At the r2SCAN level, the (100) surface plane of Mn-Ni-Zn compound MnNi$_2$Zn (I4/mmm, no. 139) (7.5 Å thin film) shows a work function φ of 4.5 eV.

According to LDA, magnesium gallium indium oxide (Mg$_2$GaIn$_3$O$_8$) (R3m, no. 160) (remark: doubtful: it includes the strain energy of another functional's geometry) has an E$_{form}$ of -2.2 eV atom⁻¹.

At the optB88-vdW level, the (010) surface plane of barium selenide (Ba$_2$Se$_3$) (P$\bar{1}$, no. 2) (19.6 Å thin film) shows an EA of 2.3 eV.

According to optB88-vdW, the (110) surface plane of Ti-Pd-Zn compound TiPdZn$_2$ (F$\bar{4}$3m, no. 216) (8.6 Å thin film) has a density of states N(E) averaged over approximately E$_F$ ± 0.2 eV of 0.681 states/eV per atom.

According to HSE06, Sb$_\text{Si}$ in cobalt iron silicide (Co$_2$FeSi) (Fm$\bar{3}$m, no. 225) (1 in every 8 substituted) (remark: doubtful: it includes the strain energy of another functional's geometry) has an energy of substitution of 1.8 eV.

At the PET-OMat-S (machine-learned potential) level, Sc$_5$AgSe$_4$S$_4$ (Imm2, no. 44) shows a cell volume per atom of 24 Å^3/atom.

At the PET-MAD-S 1.6 (machine-learned potential) level, Pb3MgZnSn3S8 (Cm) (remark: doubtful: the cell and its end members may not have kept one structure) shows an excess enthalpy over a mechanical mixture of Cm Pb$_3$Mg$_2$Sn$_3$S$_8$ and Cm Pb$_3$Zn$_2$Sn$_3$S$_8$ of 25.95 meV per atom.

At the SevenNet-l3i5 (machine-learned potential) level, Ti2Te3Se3 (Pm) (remark: doubtful: it includes the strain energy of another functional's geometry) shows an E$_{form}$ of -0.7 eV atom⁻¹.

According to HSE03, the (101) surface of Zr4CoPt (P4/mcc) (8.3 Å film) has a computed electronic band gap of 0.0 eV.

At the r²SCAN-L level, Pd6Ge2As (P31m) shows a density of states N(E) averaged over approximately E$_F$ ± 0.4 eV of 0.265 states/eV per atom.

At the PBEsol level, the (010) surface of FeCo5Al6 (Cmmm) (18.0 Å film) shows a work function φ of 4.9 eV.

According to HSE06, the (110) surface of IrCo2Ni2Al5 (P4mm) (8.2 Å film) has a density of states N(E) averaged over approximately E$_F$ ± 0.2 eV of 0.264 states/eV per atom, a spin polarisation of the electronic states near the Fermi level of 6.72 % and a largest local spin magnetic moment μ$_{spin}$ of 1.637 μ_B.

At the PBEsol level, I$_\text{Cl}$ in cesium cadmium tin chloride (Cs$_2$CdSnCl$_6$) (Fm$\bar{3}$m, no. 225) (1 in every 18 substituted) shows an energy of substitution of 0.9 eV.

According to PBEsol, the (11-20) surface of Hf2AsP (R3m) (9.1 Å film) has a work function φ of 4.1 eV.

According to Stillinger-Weber (force field), Cd$_4$ZnSeTe$_4$ (R3m, no. 160) has a cell volume per atom of 31 Å^3/atom.

According to r2SCAN, V$_\text{Co}^{×}$ in niobium cobalt arsenide (Nb$_4$CoAs) (P4/mcc, no. 124) (24-site supercell) has a density of states N(E) averaged over approximately E$_F$ ± 0.4 eV of 0.804 states/eV per atom.

As measured, YVO4 (I41/a) has a = 5.04, c = 11.24 Å (powder, X-ray diffraction). At the PBEsol level, scheelite-type yttrium orthovanadate (I4$_1$/a, no. 88) shows a unit cell dimension a of 5.005 Å and a lattice parameter c of 11.13 Å.

Measurements on SrTiO3 (I4/mcm) find a volume of 11.84 Å³/atom (diffraction). According to MACE-MPA-0 (machine-learned potential), tetragonal SrTiO3 (I4/mcm) has a cell volume per atom of 12 Å^3/atom.

According to N12-SX, the (11$\bar{2}$0) surface plane of Cd$_3$ZnS$_2$Te$_2$ (P3m1, no. 156) (10.7 Å thin film) (remark: doubtful: it includes the strain energy of another functional's geometry) has a surface energy per unit area of 0.2 J m⁻².

According to PBEsol, V$_\text{Mn}^{×}$ in Cr-Mn-Al compound CrMn$_2$Al (P4/mmm, no. 123) (32-site supercell) (remark: doubtful) has a mean outward NN displacement Δr around the defect of -0.021 Å and a displacement d$_{max}$ of the most displaced host atom of 0.080 Å.

At the HSE06 level, V$_\text{Ir}^{×}$ (next to 8 Ir and 4 Pt) in Fe-Ir-Pt compound FeIr$_6$Pt (P4/mmm, no. 123) (vs. pure elements, 32 atoms/cell) (remark: doubtful: it includes the strain energy of another functional's geometry) shows an energy of formation of 1.4 eV.

At the PBEsol level, Nb$_\text{Co}$ in B2 CoFe (Pm$\bar{3}$m, no. 221) (1 in every 16 substituted) shows an energy of substitution of 0.6 eV.

According to r²SCAN+rVV10, tin arsenide (I4mm, no. 107) (remark: doubtful: it includes the strain energy of another functional's geometry) has an E$_{form}$ of -0.1 eV atom⁻¹.

According to r2SCAN, Fr2KYBr6 (Fm-3m, cubic) (remark: doubtful) has a hole eff. mass (directional harmonic avg.) of 1.842 m_0.